Simulation summary

GFN1-xTB (tight binding) run on rocksalt GaAs [Fm-3m, cubic] finished: mean atomic volume = 20 Å³/atom [experiment: GaAs (F-43m): volume = 22.59 Å³/atom (diffraction)]